GaAl$_{2}$PN$_{4}$ (I$\bar{4}$2m, tetragonal), on the lattice of GaAl2BN4 | DFT-PBEsol | average DOS within approximately ±0.2 eV of the Fermi level: 0.292 states/eV per atom
TaMo (Cmmm, orthorhombic) | WC | average DOS within approximately ±0.2 eV of the Fermi level: 0.661 states/eV per atom | average band velocity magnitude at E$_{F}$: 6.982 10⁵ m/s | unscreened plasma energy averaged over polarisation directions: 8.049 eV | ρ × λ (directional average): 6.437 10⁻¹⁶ Ω m²
rock-salt TaC (Fm-3m) | DFT-PBEsol | average DOS within approximately ±0.2 eV of the Fermi level: 0.313 states/eV per atom | average band velocity magnitude at E$_{F}$: 9.623 10⁵ m/s | unscreened plasma energy averaged over polarisation directions: 8.293 eV | ρ × λ (directional average): 6.961 10⁻¹⁶ Ω m² [lab value: plasma energy 7.9 eV (fit to optical phase data)]
LuH$_{2}$ (Fm$\bar{3}$m, cubic), on the lattice of ScH2 | DFT (r2SCAN) | average DOS within approximately ±0.2 eV of the Fermi level: 0.165 states/eV per atom | average band velocity magnitude at E$_{F}$: 8.036 10⁵ m/s | unscreened plasma energy averaged over polarisation directions: 5.635 eV | ρ × λ (directional average): 12.68 10⁻¹⁶ Ω m²
L10 NiCu (P4/mmm, tetragonal) | AM05 (remark: doubtful) | average DOS within approximately ±0.2 eV of the Fermi level: 1.130 states/eV per atom
TiNbC2 (P4/mmm) | DFT (r2SCAN) | average DOS within approximately ±0.2 eV of the Fermi level: 0.305 states/eV per atom | average band velocity magnitude at E$_{F}$: 6.771 10⁵ m/s
AuAg2Pd (P-6m2) | DFT-PBEsol (remark: doubtful) | average DOS within approximately ±0.2 eV of the Fermi level: 0.343 states/eV per atom | average band velocity magnitude at E$_{F}$: 9.414 10⁵ m/s
ZrNb$_{2}$C$_{3}$ (P$\bar{3}$m1, trigonal) | DFT-PBE | average DOS within approximately ±0.2 eV of the Fermi level: 0.317 states/eV per atom
hexagonal WC | DFT-PBEsol | average DOS within approximately ±0.2 eV of the Fermi level: 0.147 states/eV per atom | unscreened plasma energy averaged over polarisation directions: 3.320 eV | Drude ħω_p (ab-plane component): 3.353 eV | free-carrier plasma energy in the c direction: 3.254 eV | ρ × λ (directional average): 24.75 10⁻¹⁶ Ω m² | basal-plane resistivity scaling figure of merit (ρ$_{0λ}$): 23.48 10⁻¹⁶ Ω m²
AlB2-type MgB$_{2}$, at 5 GPa | DFT-PBE | average DOS within approximately ±0.2 eV of the Fermi level: 0.228 states/eV per atom | average band velocity magnitude at E$_{F}$: 8.442 10⁵ m/s
Ni2Ga3 (P-3m1) | LDA+SOC | average DOS within approximately ±0.2 eV of the Fermi level: 0.275 states/eV per atom
Ba2CaN2 (I4/mmm) | DFT-PBEsol (remark: doubtful) | average DOS within approximately ±0.2 eV of the Fermi level: 0.720 states/eV per atom